Calculated properties

Compound	Space group	System	Method	Remark	Result	expt.
titanium tantalum aluminum nitride (Ti3TaAl2N2)	P-6m2, hexagonal	-	DFT (PBEsol)	-	formation enthalpy -1.2 eV per atom	-
intermetallic VCo3	I4/mmm, tetragonal	-	mBEEF	doubtful	density of electronic states g(E) within roughly 0.2 eV on either side of the Fermi level 0.601 states/eV per atom; average v_F 3.646 10⁵ m/s; spin polarization near the Fermi level -40.78 %; maximum local spin moment 1.552 μ_B	-
ZnSnSeTe	Amm2	-	r2SCAN+rVV10	-	formation enthalpy -0.1 eV per atom	-
cadmium mercury zinc telluride (CdHg2ZnTe4)	R3m, rhombohedral	-	DFT (PBEsol)	-	elastic stiffness c44 13.56 GPa; Poisson's ratio (Hill) 0.341; longitudinal acoustic velocity (polycrystalline average) 3.038 km/s; transverse wave speed c_T in a polycrystalline solid 1.491 km/s; Debye temperature from elastic constants 155.7 K	-
intermetallic Hf3Rh2AuAl3	P-62m, hexagonal	-	SevenNet-0 (machine-learned potential)	doubtful: it relaxed to a cell whose proportions differ from the given one's by over 8%	lowest Γ-point phonon frequency excluding acoustic modes (imaginary reported as negative) 60.12 cm⁻¹	-
TiMnAg6	P4/mmm	-	r2SCAN meta-GGA	-	density of electronic states g(E) within roughly 0.2 eV on either side of the Fermi level 0.629 states/eV per atom; spin polarization near the Fermi level 21.27 %; maximum local spin moment 4.364 μ_B	-
intermetallic Ru7Cu	Fm-3m, cubic	-	MACE-MPA-0 (machine-learned potential)	-	lowest Γ-point phonon frequency excluding acoustic modes (imaginary reported as negative) 44.13 cm⁻¹	-
Y5FeAg4	P4/mmm	-	MACE-MPA-0 (machine-learned potential)	-	formation enthalpy -0.2 eV per atom	-
intermetallic LaPd5	F-43m, cubic	in the LaCu5 lattice	DFT (PBEsol)	-	bulk modulus B_0 311 GPa	-
intermetallic LaAg2Ga2	I4/mmm, tetragonal	-	WC	-	theoretical VBM–CBM gap 0.0 eV	-
iridium palladium silicide (IrPd5Si3)	I-4m2, tetragonal	-	r2SCAN meta-GGA	-	formation enthalpy -0.7 eV per atom	-
MgHg2S3	Cc	-	PET-OMAD-S (machine-learned potential)	-	average volume per atom 24 Å^3/atom	-
intermetallic NbNi2	Fd-3m, cubic	-	MN15-L	-	density of electronic states g(E) within roughly 0.2 eV on either side of the Fermi level 1.712 states/eV per atom	-
Sn4Se3Te	-	sheet	HSE06 hybrid DFT	-	lattice parameter a 4.282 Å; b lattice parameter 9.080 Å; avg. NN distance r_NN 2.733 Å; vertical height h between the lowest and highest atoms 2.966 Å; smallest first-neighbour distance of tellurium 2.906 Å; maximum distance from Te to its first-shell neighbors 3.399 Å	-
NbW7	P4/mmm	at 16 GPa	OFR2	-	average volume per atom 15 Å^3/atom	-
AgBC4N4	P-43m, cubic	-	HSE06 hybrid DFT	-	m_e* 2.37 m_0	-
CaPt2GeSi	P4/nmm, tetragonal	-	DFT (PBEsol)	-	formation enthalpy -0.9 eV per atom	-
C40 CrSi2	P6222	-2% uniaxial strain along [11-20]	DFT (PBEsol)	-	strain energy 6.190 meV per atom; σ_uniaxial (tensile > 0) -8.627 GPa	-
Y2Mn3NiSi4	P-4m2	-	HISS	-	density of electronic states g(E) within roughly 0.2 eV on either side of the Fermi level 0.296 states/eV per atom; maximum local spin moment 4.180 μ_B	-
tin sulfide (SnS)	Pm-3m, cubic	-	WC	-	average volume per atom 21 Å^3/atom	SnS (Pnma): volume = 24.19 Å³/atom (diffraction)
lanthanum titanium oxide (La4Ti3O12)	R-3, rhombohedral	pressurized to 3 GPa	PET-OMat-S+D3(BJ) (machine-learned potential)	-	average volume per atom 12 Å^3/atom	La4Ti3O12 (R-3) at ambient pressure: volume = 12.33 Å³/atom (diffraction)
C4H10Se	P1, triclinic	+0.5% biaxial strain parallel to (010)	TASK	doubtful	m_e* 1.47 m_0	-
Ba2Pd4As3Sb	P-4m2, tetragonal	-	DFT (PBEsol)	-	average volume per atom 21 Å^3/atom	-
ordered Cd0.5Hg0.5Se	Fd-3m, cubic	-	HSE06 hybrid DFT	-	density of electronic states g(E) within roughly 0.4 eV on either side of the Fermi level 0.313 states/eV per atom	-
intermetallic Mn3Fe2Ni2	R3m, rhombohedral	-	MEAM (force field)	-	bulk modulus B_0 160 GPa	-
Cd3MgS4	R-3m	-	DFT (PBEsol)	-	average volume per atom 19 Å^3/atom	-
Bi2S2Se	R-3m, rhombohedral	-	PET-OMAD-S+D3(BJ) (machine-learned potential)	without LO-TO splitting	ω_max(Γ) 261 cm⁻¹	-
Si3C2Sn	P3m1	at 8 GPa	DFT (PBEsol)	-	average volume per atom 14 Å^3/atom	-
WMoAs2Br2	P3m1, trigonal	+1% biaxial strain parallel to (0001)	TASK	-	theoretical minimum direct band gap 0.993 eV	-
Mg4Hf4Cu3AgIn4	P-43m, cubic	-	PET-MAD-S 1.6 (machine-learned potential)	-	longitudinal acoustic velocity (polycrystalline average) 3.897 km/s; transverse wave speed c_T in a polycrystalline solid 1.939 km/s; Debye temperature from elastic constants 243.1 K	-
Pb6HgSTe6	R3m	-	r2SCAN meta-GGA	-	m_e* 0.33 m_0	-
intermetallic Ni3In2	P-3m1, trigonal	-	MACE-MPA-0 (machine-learned potential)	-	lowest Γ-point phonon frequency excluding acoustic modes (imaginary reported as negative) 95.93 cm⁻¹	-